Simulation summary

LuSbTe (I4/mmm, #139) by MACE-MPA-0 (machine-learned potential) → V/N 28 Å³/atom
NaRhS2 (P-3m1, #164) by WC → computed smallest valence-to-conduction band gap at the same k-point 1.004 eV
CoPtF6 (R-3, #148), (10-10)-plane biaxial strain: +1.6% by GGA-PBEsol → V/N 13 Å³/atom [expt.: unstrained CoPtF6 (R-3): volume = 12.46 Å³/atom (diffraction)]
Rb2NaInF6 (I4/m), +1.2% biaxial strain in the (110) plane by GGA-PBEsol (remark: doubtful: the cell may not be fully relaxed) → static dielectric constant κ 10
In2Al3As3P2 (Imm2) by r²SCAN → lowest zone-centre optic mode frequency (negative when imaginary) 56.40 cm⁻¹
Y4FeRuNi2 (I4/mmm) by r²SCAN → lowest zone-centre optic mode frequency (negative when imaginary) 87.27 cm⁻¹
MgTi2Rh3 (P4/mmm, #123) by optB88-vdW (remark: doubtful: it includes the strain energy of another functional's geometry) → formation energy -0.8 eV/atom
BaZnCuSi (R3m, #160) by WC (remark: doubtful: it includes the strain energy of another functional's geometry) → formation energy -0.2 eV/atom
Sr3Bi2O8 (R-3m) by r²SCAN → ρ 6.120 g/cc, average nearest-neighbor distance ⟨d_NN⟩ 2.086 Å, lattice parameter along the a axis 6.104 Å, unit cell dimension c 20.41 Å, mean distance between the bismuth site and the 4 closest atoms 1.986 Å
tungstenite (tungsten disulfide) (P63/mmc, #194) by optB88-vdW → V/N 18 Å³/atom [expt.: volume = 17.68 Å³/atom (diffraction)]
AlB2PAs2 (Imm2, #44) by HSE → computed smallest valence-to-conduction band gap at the same k-point 2.043 eV, directionally averaged hole effective mass (harmonic mean) 0.267 mₑ
CdAgBi (P63mc, #186) by GGA-PBEsol (remark: without LO-TO splitting) → top zone-centre optical mode 127 cm⁻¹
AgHgPSe4 (Pc, #7) by B3PW91 → computed VBM–CBM gap 2.1 eV
MgAs2P2 (P21/c, #14) by PET-MAD-S 1.6+D3(BJ) (machine-learned potential) → isotropic aggregate V_S 3.123 km/s, elastic Debye temperature θ_D 375.8 K
MgZnSe2 (I-42d, #122) by GGA-PBEsol → average ε_∞ 5.897, long-wavelength index of refraction (isotropic average) 2.428, birefringence (n_e − n_o) 0.018
Ta2CrCo3 (R-3m) by HSE → V/N 13 Å³/atom